DFT results

Ce2O2S (No. 164), (11-20) facet, 3.9 Å film by hybrid DFT (HSE06) → ionization energy 3.81 eV
In2GeS (I-42d), (110) surface, 6.3 Å film by TASK → ionization energy 4.82 eV
Bi3AsSe3 (No. 11), (010) facet, 4.2 Å film by DFT-LDA → ionization energy 5.06 eV
BaCrS2 (P4/nmm), (100) surface, 11.4 Å film by hybrid DFT (HSE06) → ionization energy 3.81 eV
HgSnSe (No. 156), (11-20) facet, 6.2 Å film by DFT (PBEsol) → ionization energy 4.23 eV
ordered Sb2S0.5Te2.5 (No. 12), two-dimensional crystal, 1 layer by HLE16 → ionization energy 6.14 eV
Sc2Te3 (P21/m), (010) surface, 8.1 Å film by hybrid DFT (HSE06) → ionization energy 5.94 eV
ordered Hg0.25Zn0.75S0.25Te0.75 (No. 38), (010) facet, 21.2 Å film by HISS → ionization energy 5.97 eV
BiVO4 (Pbcn), (010) surface, 11.9 Å film by DFT-LDA → ionization energy 7.78 eV
MgV2O6 (No. 15), (001) facet, 5.4 Å film by DFT (PBEsol) → ionization energy 7.39 eV
In5AlAs6 (No. 157), (10-10) facet, 12.7 Å film by DFT (PBEsol) → ionization energy 4.99 eV
PbClI (No. 156), two-dimensional crystal, 2 layers by r2SCAN+rVV10 (remark: doubtful) → ionization energy 6.83 eV
Nb2Sn3S10 (No. 12), two-dimensional crystal, 2 layers by DFT (r2SCAN) → ionization energy 5.87 eV
InAlTe3 (P21/c), (010) surface, 12.2 Å film by hybrid DFT (HSE06) → ionization energy 6.04 eV
B5P2AsSb2 (No. 5), (100) facet, 11.5 Å film by DFT (PBEsol) → ionization energy 4.81 eV
Li4CuNCl2 (No. 71), (010) facet, 14.7 Å film by HISS → ionization energy 2.43 eV
BaSrCdAs2 (No. 36), (010) facet, 8.7 Å film by hybrid DFT (HSE06) → ionization energy 2.92 eV
ordered LaPtSb0.5P0.5 (No. 156), (11-20) facet, 6.6 Å film by DFT (PBEsol) → ionization energy 3.84 eV
LuBiO3 (Pnma), (100) surface, 9.1 Å film by HISS+SOC → ionization energy 6.46 eV
In5GaTeSe5 (Cm), sheet, 1 layer by r2SCAN+D3(BJ) (remark: doubtful) → ionization energy 5.93 eV
SiP (No. 160), two-dimensional crystal, 2 layers by DFT (r2SCAN) → ionization energy 5.75 eV
OsBiSe (P21/c), (010) surface, 6.4 Å film by DFT (PBEsol) → ionization energy 4.55 eV
ordered Cd0.5Hg0.5S0.5Se0.5 (No. 156), (11-20) facet, 4.2 Å film by hybrid DFT (HSE06) → ionization energy 6.35 eV
GaP (No. 136), (100) facet, 13.3 Å film by DFT (PBEsol) → ionization energy 5.38 eV; vs experiment: GaP (F-43m): ionisation energy 5.65 eV ((100) face, cleaned and annealed surface, UV photoemission)
CsRbHCl (No. 160), (11-20) facet, 6.8 Å film by PBEsol+D3(BJ) → ionization energy 3.29 eV
VCdI4 (No. 12), two-dimensional crystal, 1 layer by rVV10 → ionization energy 4.95 eV
Ba3NF3 (No. 11), (010) facet, 8.0 Å film by HISS → ionization energy 2.64 eV
HPbOI (C2/m), sheet, 3 layers by DFT-LDA → ionization energy 5.97 eV
P2S3 (No. 31), two-dimensional crystal, 2 layers by rVV10 → ionization energy 6.15 eV
CaSnO3 (R-3), (10-11) surface, 13.6 Å film by DFT (r2SCAN) → ionization energy 5.25 eV; vs experiment: CaSnO3 (Pnma): ionisation energy 8.207 eV (film, 17 nm, in situ UPS)
RbCuC2 (No. 123), (110) facet, 9.5 Å film by hybrid DFT (HSE06) → ionization energy 5.19 eV
ordered Sc0.4In0.4Ga0.2N (No. 71), (010) facet, 4.6 Å film by sX-LDA → ionization energy 4.78 eV